Calculated properties

[GGA-PBEsol] Zr3N2 in R-3c: cell volume per atom = 14 Å3/atom
[GGA-PBEsol] C4NbTa4V3 in #6: cell volume per atom = 13 Å3/atom
[GGA-PBEsol] In2NP in #156: cell volume per atom = 20 Å3/atom
[SevenNet-l3i5 (machine-learned potential)] Ge3NiPd5 in #38, under biaxial strain of -2.4% in the (001) plane: cell volume per atom = 15 Å3/atom
[PET-MAD-S 1.6 (machine-learned potential)] Ag2CuSn in Pm, -1.6% uniaxial strain along [010]: cell volume per atom = 17 Å3/atom
[GFN1-xTB (tight binding)] Ga3Al2P4As in Cm, +1% uniaxial strain along [001]: cell volume per atom = 22 Å3/atom
[GGA-PBEsol] Nd2O7V2 in #227, under biaxial strain of -3% in the (001) plane: cell volume per atom = 11 Å3/atom
[LDA] GeS in R3m: cell volume per atom = 19 Å3/atom [experimental value: GeS (Pnma): volume 20.48 Å³/atom (diffraction)]
[GGA-PBEsol] N2O3Zr3 in #63, uniaxial strain ε = -0.5% along [001]: cell volume per atom = 14 Å3/atom
[GGA-PBE] MnGa4 in Im-3m, +1.2% biaxial strain in the (001) plane: cell volume per atom = 18 Å3/atom
[PET-OMat-S (machine-learned potential)] NbO8Si2Zr in #119, uniaxial strain ε = +1.2% along [001]: cell volume per atom = 11 Å3/atom
[rigid-ion Morse (force field)] low quartz (O2Si), uniaxial strain ε = +1% along [0001]: cell volume per atom = 13 Å3/atom [experimental value: unstrained O2Si (P3221): volume 12.55 Å³/atom (diffraction)]